CuAuNa2Se2 in C2/m / DD-r²SCANH / computed E_g (direct): 2.050 eV
HfSeH2 in Pmn21, -2% uniaxial strain along [100] / r²SCAN+SOC / ΔE vs. the undeformed cell: 3.435 meV atom⁻¹ / uniaxial stress σ (positive in tension): -4.682 GPa
BiCu4Pd in F-43m / r²SCAN-L / atomic volume: 14.8 A^3/atom
ordered Zr0.5Ti1.5C in Pm / N12 / average DOS within approximately ±0.2 eV of the Fermi level: 0.573 states/eV per atom
CO2 in Pna21 / r²SCAN / computed E_g (direct): 8.806 eV
Al6PdCa in P4/mmm / GGA-PBEsol / E_f: -0.38 eV/atom
Zn3Hg3Se4Te2 in Cm / Stillinger-Weber (force field) / atomic volume: 27.2 A^3/atom
CuIrMo3Ti3 in R3 / r²SCAN+SOC / E_f: -0.28 eV/atom
SnAlZr4 in I422 / mBEEF / average DOS within approximately ±0.2 eV of the Fermi level: 0.736 states/eV per atom
In2K3Cl5 in I4/mmm / PET-OMat-S (machine-learned potential) / E_f: -1.65 eV/atom
wolframite TaInO4 in P2/c / PET-OMat-S+D3(BJ) (machine-learned potential) / κ_l,avg (300 K): 11.61 W/(m·K) / orientation-averaged phonon thermal conductivity at 300 K for isotopically pure material: 11.62 W/(m·K)
ZnCa2C3N6 in C2/m, P = 16 GPa / HSE / computed band gap: 5.00 eV
stannite SnCdCu2S4, +2.4% axial strain in the [001] direction / BEEF-vdW / ΔE vs. the undeformed cell: 1.479 meV atom⁻¹ / uniaxial stress σ (positive in tension): 0.949 GPa
InMo3 in Pm-3n / PBEsol+DMFT / largest long-lived d-shell local moment in the paramagnetic state: 0.072 Bohr magnetons / largest instantaneous d-shell magnetic moment: 1.782 Bohr magnetons / quasi-particle mass in units of the bare band mass: 1.123
BiPb2Sr in P4/mmm, under biaxial strain of -0.8% in the (110) plane / vdW-DF-C09 (remark: doubtful: the differences between the cells may be largely numerical noise or rounding; without LO-TO splitting) / highest-frequency Γ mode without LO–TO splitting: 135 cm-1
PtPdH6 in R-3, (10-10) in-plane biaxial strain of +1.6%, no out-of-plane cell relaxation / r²SCAN (remark: without LO-TO splitting) / highest-frequency Γ mode without LO–TO splitting: 2080 cm-1
CdZn3Ca2Se2Te4 in C2 / r²SCAN / wavenumber of the lowest-lying optical phonon at the Brillouin zone centre (negative if imaginary): 33.95 cm-1 / average ε_∞: 6.097 / polarization-averaged long-wavelength refractive index: 2.469
InGa3As4 in Pmm2 / LDA (remark: doubtful: it includes the strain energy of another functional's geometry) / E_f: -0.29 eV/atom
CdZn3S3Te in P3m1, -0.75% uniaxial strain along [1-100] / HSE / atomic volume: 23.4 A^3/atom
TaAu in P21/m, on the lattice of VAu / AM05 / average Fermi velocity: 5.322 10⁵ m/s
Cu2GeS2Se in Imm2, under biaxial strain of +0.5% in the (001) plane / LDA / atomic volume: 18.9 A^3/atom
Au3Sr2Si in R-3m / PET-OMat-S (machine-learned potential) / G_H: 16.48 GPa / Hill-averaged Young's modulus: 45.14 GPa / C11: 81.09 GPa / C12: 48.85 GPa / C13: 41.30 GPa / C33: 93.72 GPa
delafossite CuScO2 in R-3m, -2.4% axial strain in the [0001] direction / GLLB-SC / computed E_g (direct): 4.913 eV [expt.: unstrained CuScO2 (3-layer polytype, R-3m): optical gap = 3.88 eV (powder, UV-vis absorption spectra)]
NaIBr2 in P63/mmc / GGA-PBEsol / harmonic average of the effective mass of holes over crystal directions: 1.473 mₑ / C11: 11.83 GPa / C12: 7.11 GPa / C13: 12.69 GPa / C33: 52.16 GPa